Computed values

BeCl2 [I41/acd] by DFT-r2SCAN → average volume per atom 22 Å3/atom [observed: volume 21.09 Å³/atom (diffraction)]
TaPt9Cu2 [P4/mmm] by DFT-r2SCAN → average volume per atom 15 Å3/atom
Sc2Co3Ir [P63/mmc] by DFT-r2SCAN → average volume per atom 14 Å3/atom
Au2CaSi2 [I4/mmm] by DFT-r2SCAN → average volume per atom 19 Å3/atom [observed: volume 18.70 Å³/atom (diffraction)]